With PBEsol, we obtain for a Bi_{Nb} center in C5Mo3NNb3 in P31m (Bi doping level: 11.1%) a density of states within about 0.4 eV of the Fermi level of 0.432 states/eV per atom.

Calculations on Ge2MoSi2W in Amm2 with r²SCAN yield a density of states within about 0.4 eV of the Fermi level of 0.145 states/eV per atom.

Calculations on an O_{i} (q = 0) center in Cl6Rb2Sb in Fm-3m (36-site supercell) with LDA yield a density of states within about 0.4 eV of the Fermi level of 0.174 states/eV per atom.

Calculations on a Ta_{i} (q = 0) center in β-ditantalum nitride (27-site supercell) with PBE yield a density of states within about 0.4 eV of the Fermi level of 0.444 states/eV per atom.

With PBE, we obtain for a Ge_{Si} center (next to 2 Si, 4 Ti and 3 Zr) in Si2TiZr in Pmn21 (1-in-16 replacement) a density of states within about 0.4 eV of the Fermi level of 0.360 states/eV per atom.

Calculations on a Br_{Se} center in NbSe2Te2W in P-6m2 (1-in-8 replacement) with PBE+D3(BJ) yield a density of states within about 0.4 eV of the Fermi level of 0.593 states/eV per atom.

Calculations on a C_{N} center (next to 2 Mo and 4 Nb) in MoN2Nb in Pmm2 (C doping level: 25%) with r²SCAN+D3(BJ)-ATM yield a density of states within about 0.4 eV of the Fermi level of 0.232 states/eV per atom.

Calculations on a V_{N} (q = 0) center (site 2 of 2) in CHf4N3 in Cmmm (32-site supercell) with r²SCAN yield a density of states within about 0.4 eV of the Fermi level of 0.267 states/eV per atom.

With PBEsol, we obtain for a Cd_{Sb} center in Sb3Ti4 in I-43d (1-in-12 replacement) a density of states within about 0.4 eV of the Fermi level of 0.873 states/eV per atom.

With rev-vdW-DF2, we obtain for a V_{Se} (q = 0) center (site 2 of 4) in Mo3S4Se4Ta in P3m1 (36-site supercell) a density of states within about 0.4 eV of the Fermi level of 0.249 states/eV per atom.

With GFN1-xTB (tight binding), we obtain for CSi4 in P1 a density of states within about 0.4 eV of the Fermi level of 0.063 states/eV per atom.

With r²SCAN, we obtain for Hf2TiC3 in Cmmm a density of states within about 0.4 eV of the Fermi level of 0.128 states/eV per atom.

With r²SCAN, we obtain for AsCaP2 in C2/m a density of states within about 0.4 eV of the Fermi level of 0.054 states/eV per atom and an energy of mixing from CaAs3 and CaP3 in the C2/m structure of 42.38 meV/atom.

Calculations on BiLa4Sb in I4mm with PBEsol yield a density of states within about 0.4 eV of the Fermi level of 1.203 states/eV per atom.

With PBEsol, we obtain for the (11-20) surface plane of α-zirconium in P63/mmc (4.8 Å slab) a density of states within about 0.4 eV of the Fermi level of 1.662 states/eV per atom.

Calculations on Ge2La2SnZn6 in Amm2 with LDA yield a density of states within about 0.4 eV of the Fermi level of 0.220 states/eV per atom.

Calculations on a Sn_{Sb} center in marcasite chromium diantimonide (1-in-16 replacement) with LDA (remark: not the ground state) yield a density of states within about 0.4 eV of the Fermi level of 0.465 states/eV per atom, a spin polarisation near the Fermi level of -2.61 %, a net spin moment of the cell of 23.85 μB and a largest spin moment on one atom of 3.382 μB.

With PBEsol, we obtain for a Sb_{Sn} center in a sheet of Se4SnTi (Sb doping level: 25%) a density of states within about 0.4 eV of the Fermi level of 0.284 states/eV per atom.

With r²SCAN, we obtain for a Ge_{Ru} center in C4Nb3Ru2Ta3 in P-3m1 (Ge doping level: 25%) a density of states within about 0.4 eV of the Fermi level of 0.497 states/eV per atom.

Calculations on a Se_{N} center (next to 4 Hf and 2 Nb) in Hf3N4Nb in Pm-3m (Se doping level: 25%) with r²SCAN yield a density of states within about 0.4 eV of the Fermi level of 0.426 states/eV per atom.

Calculations on AsPSn2 in P4/mmm with r²SCAN (remark: doubtful) yield a density of states within about 0.4 eV of the Fermi level of 0.304 states/eV per atom.

Calculations on a C_{i} (q = 0) center in rutile-type ruthenium dioxide (24-site supercell) with vdW-DF-cx yield a density of states within about 0.4 eV of the Fermi level of 0.514 states/eV per atom.

With LDA, we obtain for NbMoS3Se in P3m1 a density of states within about 0.4 eV of the Fermi level of 0.384 states/eV per atom.

Calculations on substitutional vanadium on the W site (site 3 of 4) in MoW in Pmm2 (1-in-16 replacement) with PBEsol yield a density of states within about 0.4 eV of the Fermi level of 0.539 states/eV per atom.

With PBEsol, we obtain for a Si_{P} center in AsNb2P in Imm2 (Si doping level: 11.1%) a density of states within about 0.4 eV of the Fermi level of 0.304 states/eV per atom.

Calculations on a P_{Ge} center (site 1 of 4) in Ge4Sn in C2/m (P doping level: 12.5%) with LDA yield a density of states within about 0.4 eV of the Fermi level of 0.172 states/eV per atom.

With r²SCAN, we obtain for CHf4N5Zr2 in Cm a density of states within about 0.4 eV of the Fermi level of 0.278 states/eV per atom and an energy of mixing from Hf2ZrN3 and Hf2ZrC3 in the C2/m structure of -31.37 meV/atom.

Calculations on OsPTi in P31m with PBEsol yield a density of states within about 0.4 eV of the Fermi level of 0.618 states/eV per atom.

Calculations on L21 FeRu2Sn with PBEsol yield a density of states within about 0.4 eV of the Fermi level of 0.727 states/eV per atom, a spin polarisation near the Fermi level of 22.89 % and a largest spin moment on one atom of 3.038 μB. As measured, it has an ordered moment of 3.16 μB (for Fe, at 15 K, by neutron diffraction, on a powder).

Calculations on C2Ge3Si11 in Cm with PBEsol yield a density of states within about 0.4 eV of the Fermi level of 0.125 states/eV per atom.

Calculations on AgAu3Mg4 in Im-3m with LDA yield a density of states within about 0.4 eV of the Fermi level of 0.279 states/eV per atom and an energy of mixing from MgAu and MgAg in the Pm-3m structure of -5.929 meV/atom.

Calculations on a Cu_{Ir} center (site 5 of 6) in Ir11Ni in P-6m2 (Cu doping level: 2.27%) with PBE yield a density of states within about 0.4 eV of the Fermi level of 1.265 states/eV per atom.